Simulation summary

Within PET-MAD-S 1.6+D3(BJ) (machine-learned potential), Ga4TeSeS2 in P3m1 is found to have a volume of 24.2 Å3/atom.

Within DFT-PBEsol, Zn₂AsF in R3m, #160 is found to have an E_f of -0.65 eV per atom.

Measurements on unstrained Au (Fm-3m) find a volume of 16.96 Å³/atom (diffraction). 4H-Au in P63/mmc (-0.75% uniaxial strain along [0001]) was studied in PET-MAD-S 1.6 (machine-learned potential), where its volume equals 17.8 Å3/atom.

Within PBE+D3(BJ), NbW₃S₃Se₅ in Cm, #8 is found to have an E_f of -0.76 eV per atom.

Within DFT-PBEsol, Cu3Au-type PdCu₃ (remark: doubtful) is found to have a Fermi-surface average of vF of 6.927 10⁵ m/s.

Within DFT (LDA), CsRbFe₄As₄ in Cmmm, #65 (-3.6% biaxial strain parallel to (100), zero out-of-plane strain) (remark: doubtful: it includes the strain energy of another functional's geometry) is found to have a strain energy of -23.16 meV atom⁻¹.

Ga₅AlN₆ in P3m1, #156 (-0.5% strain applied along the [11-20] axis) was studied in DFT-PBE, where its calculated lowest direct band-gap energy E_dir equals 2.274 eV.

Within PET-MAD-S 1.6 (machine-learned potential), YAl2 in Fd-3m (-0.5% biaxial strain in the (001) plane) is found to have a volume of 20.1 Å3/atom.

Heusler LiNi₂Sn (lattice fixed to that of MnNi₂Sn) was studied in DFT-PBE, where its bulk modulus B0 equals 98 GPa.

Within PBE+D3(BJ), WMoS₄ in C2/m, #12 (under an applied pressure of 6 GPa) (remark: doubtful) is found to have an electron effective mass of 0.48 m_e.

Within WC, Nb₃S₄ in P6₃/m, #176 is found to have a DOS near EF (about ±0.4 eV) of 0.462 states/eV per atom.

HfTi₃O₈ in Cm, #8 was studied in DFT-PBEsol, where its length of lattice vector a equals 12.41 Å, its lattice constant b equals 3.794 Å, its lattice parameter c equals 6.636 Å, its density ρ equals 4.994 g/cm3, its average nearest-neighbor distance equals 1.869 Å and its ∠(a, c) of the conventional cell equals 106.6 °.

Experiment gives LaGa2 (P6/mmm) a formation enthalpy of -207.6 kJ/mol (298 K, direct synthesis calorimetry). LaGa2 in P6/mmm was studied in DFT-PBEsol, where its E_f equals -0.71 eV per atom.

A nanosheet of FeBr₂ was studied in revPBE, where its DOS near EF (about ±0.2 eV) equals 0.817 states/eV per atom, its spin polarisation near the Fermi level equals -100 % and its largest local magnetic moment (spin contribution) equals 3.488 μ_B.

Measurements on GeO2 (P42/mnm) find a volume of 9.22 Å³/atom (diffraction). Within r²SCAN+D3(BJ), β-quartz GeO2 in P6222 is found to have a volume of 16.2 Å3/atom.

Within HSE06@PBE, SiGe in Imm2, #44 is found to have a calculated lowest direct band-gap energy E_dir of 1.695 eV.

Measurements on unstrained WSe2 (P63/mmc) find a smallest direct gap of 1.62 eV (spectroscopic ellipsometry). 2H-WSe₂ in P6₃/mmc, #194 (+2% biaxial strain parallel to (0001), zero out-of-plane strain) was studied in DFT (LDA), where its calculated lowest direct band-gap energy E_dir equals 1.376 eV.

Within DFT-PBEsol, Ti₂PbSnO₆ in Pmm2, #25 is found to have a volume of 19.3 Å3/atom.

Within DFT-r2SCAN, Ga2TeSe in R3m is found to have an electron effective mass of 0.12 m_e.

Within SevenNet-l3i5 (machine-learned potential), Li₂BiSbO₄ in Pmma, #51 is found to have an E_f of -1.44 eV per atom.

Within DFT-PBE, HfZrS₄ in I-4m2, #119 is found to have a bulk modulus B0 of 54 GPa.

Within rVV10, FePS₃ in C2/m, #12 ((001) plane strained biaxially by +0.75%) is found to have a total magnetic moment per atom of 0.79 Bohr magnetons per atom.

Ag₂FeGeO₄ in Pc, #7 was studied in PBE+U, where its E_f equals -1.28 eV per atom.

Sc2AlN3 in P-3m1 (+3% uniaxial strain along [1-100]) was studied in AM05, where its volume equals 10.4 Å3/atom.

NbTaGe₂ in P4/mmm, #123 was studied in DFT (LDA), where its bulk modulus B0 equals 166 GPa.

Within SevenNet-l3i5+D3(BJ) (machine-learned potential), Pb₂CdI₆ in P3m1, #156 is found to have an E_f of -0.89 eV per atom.

Within HSE06@PBE, InGaAlP₃ in Cm, #8 is found to have a calculated lowest direct band-gap energy E_dir of 2.250 eV.

LiHTe in Pmc2₁, #26 was studied in DFT-PBE, where its lowest zone-centre optic mode frequency (negative when imaginary) equals 22.43 cm-1, its mean high-frequency relative permittivity equals 3.961 and its long-wavelength index of refraction (isotropic average) equals 1.990.

Within DFT-PBE, Hg4SSeTe2 in P3m1 (+2.4% uniaxial strain along [0001], other dimensions held) is found to have a strain energy of 3.847 meV atom⁻¹ and a stress along the uniaxial loading direction (positive for tension) of 1.548 GPa.

Within GLLB-SC, ZnGaAlO4 in Imma (+2.4% biaxial strain in the (001) plane) is found to have an electron effective mass of 0.33 m_e.

HfZrVRe₃ in P6₃mc, #186 ((0001) plane strained biaxially by +3%) was studied in DFT-PBEsol, where its DOS near EF (about ±0.4 eV) equals 0.786 states/eV per atom, its strain energy equals 37.72 meV atom⁻¹ and its direction-averaged in-plane stress σip (positive for tension) equals 11.67 GPa.

Mg₂Cd₂SiGeO₈ in Imm2, #44 was studied in HSE06@PBE, where its calculated band gap equals 3.44 eV.